DFT results

Task: estimate the PBE result for Sc6Fe2Sn (Immm).
Answer: net magnetic moment 0.03 μB/atom

Q: What does PBE+D3(BJ) give for ordered Cd0.25Zn0.75S0.5Te0.5 (Amm2) (ordered Ima2 structure)?
A: The energy relative to the Cmm2 order is 3.511 meV/atom.

Task: estimate the PBEsol result for SnZr2CGe2 (P3m1).
Answer: density of states within about 0.4 eV of the Fermi level 0.539 states/eV per atom

Task: estimate the SCAN result for TiSiC2 (P63mc) (-1.6% biaxial strain in the (11-20) plane).
Answer: mean electron effective mass 0.65 m_e

Q: What does MACE-MPA-0 (machine-learned potential) give for Pd3Co3GeSi2 (P-6)?
A: The volume is 12.9 Å³/atom.

Measurements on Si3N4 (P63/m) find a bulk modulus of 270 GPa (equation of state).
Q: What does BLYP give for β-silicon nitride (P63/m) (initial space group P63/m)?
A: The bulk modulus is 220 GPa.

Q: What does PBE give for PbHgSeTe (R3m) (remark: doubtful: it includes the strain energy of another functional's geometry)?
A: The formation energy is -0.22 eV/atom.

Q: What does HSE06 give for a sheet of In2SbI?
A: The calculated band gap is 1.79 eV.

Task: estimate the PBE+U result for the nickel aluminum fluoride NiAl2F9 (Cmcm).
Answer: lattice constant a 7.060 Å, lattice constant b 12.32 Å and lattice constant c 7.266 Å

Task: estimate the r2SCAN result for Ti2Ag intermetallic (I4/mmm) (cell parameters taken from Zr2Ag) (remark: doubtful).
Answer: density of states within about 0.2 eV of the Fermi level 0.612 states/eV per atom

Task: estimate the PBEsol0 result for ordered CuIn0.5Ga0.5S2 (I-4) (biaxially strained by -1.5% in the (001) plane).
Answer: calculated smallest direct gap 2.115 eV

Q: What does PBEsol give for the hafnium tin sulfide HfSnS4 (Cmmm) (biaxially strained by +1.5% in the (001) plane)?
A: The volume is 22.9 Å³/atom.

Q: What does PBEsol give for anatase TiO2 (I41/amd)?
A: The energy relative to the P6422 structure is -126.1 meV/atom.

Q: What does LDA give for Ta3Zr2NbN3 (Cm)?
A: The density of states within about 0.2 eV of the Fermi level is 0.331 states/eV per atom.

Task: estimate the PBE result for the molybdenum germanide MoGe3 (Pm-3n).
Answer: density of states within about 0.2 eV of the Fermi level 0.554 states/eV per atom

Q: What does PET-OMat-S (machine-learned potential) give for ordered Zr0.5Ti0.5Ge0.75Si1.25 (C2)?
A: The bulk modulus is 118 GPa.

Q: What does PBE give for Ru2Nb3C2N3 (Amm2) (cell parameters taken from Ta2Nb3C2N3)?
A: The density of states within about 0.2 eV of the Fermi level is 0.466 states/eV per atom.

Q: What does EAM (force field) give for Fe2Co2PdNi intermetallic (P4/mmm)?
A: The shear modulus (Hill average) is 50.53 GPa, the Young's modulus (Hill average) is 137.7 GPa, the elastic constant C11 is 190.4 GPa, the elastic constant C12 is 156.7 GPa, the elastic constant C13 is 158.5 GPa and the elastic constant C33 is 180.2 GPa.

Q: What does PBEsol give for In4Ga2P3As3 (Cm)?
A: The volume is 24.8 Å³/atom.

Q: What does WC give for RuMg intermetallic (P4/mmm)?
A: The volume is 15.3 Å³/atom.

Task: estimate the r2SCAN result for ordered Ga0.5Al0.5P0.5Sb0.5 (Pmm2) (biaxially strained by +2% in the (010) plane).
Answer: volume 25.2 Å³/atom

Q: What does PBE give for Bi4Ti3O12 (bismuth titanate) (C2/m)?
A: The hole mass (harmonic mean over directions) is 1.671 m_e.

Q: What does PBEsol give for the zinc indium aluminum oxide Zn3InAlO6 (R3m)?
A: The calculated band gap is 0.29 eV.

Q: What does MACE-MPA-0+D3(BJ) (machine-learned potential) give for ordered CuGa0.5Al0.5Te2 (I-4) (+1.2% axial strain in the [100] direction)?
A: The energy relative to the unstrained cell is 0.473 meV/atom and the uniaxial stress, positive in tension is 0.469 GPa.

Q: What does MACE-MPA-0 (machine-learned potential) give for Sn2CGe (P3m1)?
A: The shear modulus (Hill average) is 23.89 GPa, the Young's modulus (Hill average) is 63.88 GPa, the elastic constant C11 is 90.95 GPa, the elastic constant C12 is 45.67 GPa, the elastic constant C13 is 50.48 GPa and the elastic constant C33 is 120.0 GPa.

Q: What does LDA+U give for Li2NiW2O8 (P-1) (-0.5% biaxial strain in the (010) plane)?
A: The net magnetic moment is 0.15 μB/atom.

Q: What does PBE give for the ruthenium carbide RuC2 (Pmmn)?
A: The density is 7.047 g/cm³, the mean distance to the nearest neighbour is 1.699 Å, the lattice constant a is 2.542 Å, the lattice constant b is 4.273 Å, the lattice constant c is 5.428 Å and the mean distance from the C site to its 3 nearest neighbours is 1.463 Å.

Q: What does MACE-MPA-0+D3(BJ) (machine-learned potential) give for Mg2GaAl3O8 (Cm)?
A: The shear modulus (Hill average) is 60.77 GPa and the Young's modulus (Hill average) is 163.6 GPa.

Task: estimate the r2SCAN+rVV10 result for TaP (tantalum phosphide) (P63/mmc).
Answer: density of states within about 0.2 eV of the Fermi level 0.351 states/eV per atom and mean Fermi velocity 3.958 10⁵ m/s

Task: estimate the GFN1-xTB (tight binding) result for ordered Si0.5Ge0.5 (P-6m2) (biaxially strained by -1% in the (10-10) plane) (remark: doubtful: the gap is so narrow that the bands may be crossed or inverted).
Answer: calculated smallest direct gap 1.079 eV

Task: estimate the PBEsol result for the potassium tin tungsten fluoride K2SnWF12 (Cmmm) (remark: doubtful: it includes the strain energy of another functional's geometry).
Answer: formation energy -2.66 eV/atom

In experiments on ZnS (10-layer polytype, P63mc) at ambient pressure, the volume is 19.76 Å³/atom (diffraction).
Task: estimate the Stillinger-Weber (force field) result for 10H-zinc sulfide (under 3 GPa pressure).
Answer: volume 19.2 Å³/atom